{"formula": "NaNdTi2O6", "sg": "Pmn21", "case": "(010) surface", "xc": "r2SCAN", "remark": "4f levels left out", "IP [eV]": 6.93}
{"formula": "CuSCN (11-20)", "sg": "P63mc", "xc": "r²SCAN+rVV10", "IP [eV]": 5.05, "observed": "CuSCN (P63mc): ionisation energy 5.67 eV (film, UPS)"}
{"formula": "KHF2 (101)", "sg": "Pnnm", "xc": "r²SCAN+rVV10", "IP [eV]": 8.19}
{"formula": "BaSn2N2", "sg": "P-3m1", "case": "(0001) surface", "xc": "r²SCAN+rVV10", "IP [eV]": 5.31}